Calculated properties

As measured, Ti3Se4 (C2/m) has a band gap of 0 eV (metallic, no gap). When Ti3Se4 (C2/m) is calculated with GGA-PBEsol, the computed band-gap energy is 0.00 eV.
We ran rev-vdW-DF2 on Ti2Se3Te (P-6m2) (uniaxial [0001] strain of -2.4%) and found that its volume is 22.7 A^3/atom.
We ran HISS on CuMn2IO6 (R3) and found that its highest spin magnetic moment among all atomic sites is 4.203 μ_B.
We ran HSE06 on o-HfO2 (Pca21) and found that its electron effective mass m* is 1.80 m_0.
We ran GGA-PBEsol on NaBrF2 (R-3m) and found that its harmonic average of the effective mass of holes over crystal directions is 1.286 m_0.
When BaCaScNbO6 (R3) is calculated with r²SCAN, the computed lowest direct bandgap is 3.728 eV.
When Pb6STe5 (C2/m) (biaxially strained by +1% in the (010) plane) is calculated with GGA-PBEsol, the E(ε) − E(0) is 1.612 meV per atom and the mean biaxial stress (tension positive) is 0.859 GPa.
When Co5Ag3 (Pmm2) (on the lattice of Co5Pd3) is calculated with GGA-PBEsol, the average nearest-neighbour interatomic distance is 2.459 angstrom and the mean distance d_avg of the 12 nearest atoms from the Ag site is 2.607 angstrom.
We ran OFR2 on CaNb2In4 (I4/mmm) and found that its volume is 21.8 A^3/atom.
We ran PBEsol+DMFT on Ta6FeC3S6 (C2/m) (remark: doubtful: the result may owe much to the strain of another method's geometry) and found that its largest persistent d-electron local moment in the paramagnet is 0.394 μ_B and its max. d-shell μ_inst is 1.548 μ_B.
When MoTa2Se3Te3 (P3m1) is calculated with r²SCAN+rVV10, the ρ_calc is 8.167 g/cm³, the average nearest-neighbour interatomic distance is 2.666 angstrom, the lattice parameter a is 3.539 angstrom, the lattice parameter c is 20.20 angstrom and the mean distance d_avg of the 6 nearest atoms from the Ta site is 2.646 angstrom.
We ran PET-OMat-S (machine-learned potential) on Pd4In3Sn3 (Pm) and found that its volume is 21.2 A^3/atom.
We ran r²SCAN on In2Al5P3As4 (R3m) (at 2 GPa) and found that its harmonic average of the effective mass of holes over crystal directions is 0.292 m_0.
We ran mBJ on Al5Ga3N8 (C222) (+1.5% uniaxial strain along [100], other dimensions held) (remark: doubtful) and found that its harmonic average of the effective mass of holes over crystal directions is 0.636 m_0.
We ran r²SCAN on Au2Cu3 (R-3m) and found that its density of electronic states g(E) within roughly 0.2 eV on either side of the Fermi level is 0.287 states/eV per atom.
We ran GGA-PBEsol on YNbSe4 (I41/a) (at 2 GPa) (remark: doubtful: the gap is so narrow that the bands may be inverted) and found that its electron effective mass m* is 1.13 m_0.
We ran r²SCAN on In3GaAs2Sb2 (Pmm2) and found that its largest As–ligand distance in the first coordination shell is 2.671 angstrom.
When unstrained SnO2 (P42/mnm) is measured, the volume is 11.97 Å³/atom (diffraction). When SnO2 (Fd-3m) (-2.4% uniaxial strain along [110]) is calculated with BLYP, the volume is 16.3 A^3/atom.
When Ir2Co5 (R-3m) is calculated with GGA-PBEsol, the E_f is 0.10 eV per atom.
We ran MACE-MPA-0 (machine-learned potential) on Ti4WCu3 (P4/mmm) and found that its volume is 15.0 A^3/atom.
In experiments on Fe3Sn (D0_19, P63/mmc), the ordered moment is 2.27 μB (for Fe, 77 K). When Fe3Sn (Pm-3n) is calculated with LDA, the density of electronic states g(E) within roughly 0.2 eV on either side of the Fermi level is 0.815 states/eV per atom, the spin polarisation in the vicinity of the Fermi level is -28.80 % and the highest spin magnetic moment among all atomic sites is 2.373 μ_B.
When Y4CoNi3Sn2 (Cm) (-1.5% (010) biaxial strain, out-of-plane dimension fixed) is calculated with r²SCAN, the density of electronic states g(E) within roughly 0.2 eV on either side of the Fermi level is 0.637 states/eV per atom, the E(ε) − E(0) is 6.316 meV per atom and the mean biaxial stress (tension positive) is -3.494 GPa.
We ran PET-OMat-S (machine-learned potential) on NbSiC2 (R3m) and found that its volume is 12.5 A^3/atom.
When Na2UO4 (Pbam) (shear strain of +4.5% between the [010] and [100] directions) is calculated with HSE06, the computed band-gap energy is 3.85 eV.
When NiZn7 (Fm-3m) is calculated with GGA-PBEsol, the density of electronic states g(E) within roughly 0.2 eV on either side of the Fermi level is 0.255 states/eV per atom.
Experimentally, VPd3 (I4/mmm) has a volume of 14.34 Å³/atom (diffraction). When VPd3 (P63/mmc) is calculated with r²SCAN, the volume is 14.5 A^3/atom.
We ran r²SCAN on A15 Mo3Al (Pm-3n) (+2.25% (111) biaxial strain, out-of-plane dimension fixed) (remark: doubtful: the average over energy may be far from the value at the Fermi level itself, and can even change the other way) and found that its density of electronic states g(E) within roughly 0.2 eV on either side of the Fermi level is 0.485 states/eV per atom.
When ZrNbZn6 (Amm2) is calculated with r²SCAN, the ρ_calc is 7.669 g/cm³, the average nearest-neighbour interatomic distance is 2.759 angstrom, the lattice parameter a is 7.872 angstrom, the b-axis length is 5.636 angstrom and the lattice parameter c is 16.88 angstrom.
When Lu3CuO6 (P-1) (+1.5% uniaxial strain along [010]) is calculated with MACE-MPA-0 (machine-learned potential), the volume is 12.4 A^3/atom.
When Ta4ZrFe5 (P4/mmm) (at 6 GPa) is calculated with r²SCAN, the compression modulus is 217 GPa.
We ran WC on Mn2Ga2Si (P-3m1) (biaxially strained by -3% in the (0001) plane) and found that its density of electronic states g(E) within roughly 0.2 eV on either side of the Fermi level is 0.615 states/eV per atom, its spin polarisation in the vicinity of the Fermi level is 20.19 % and its highest spin magnetic moment among all atomic sites is 1.681 μ_B.
We ran LDA on anatase-type ZrO2 (I41/amd) (remark: doubtful: it includes the strain energy of another functional's geometry) and found that its energy relative to the Pca21 phase is 71.63 meV per atom.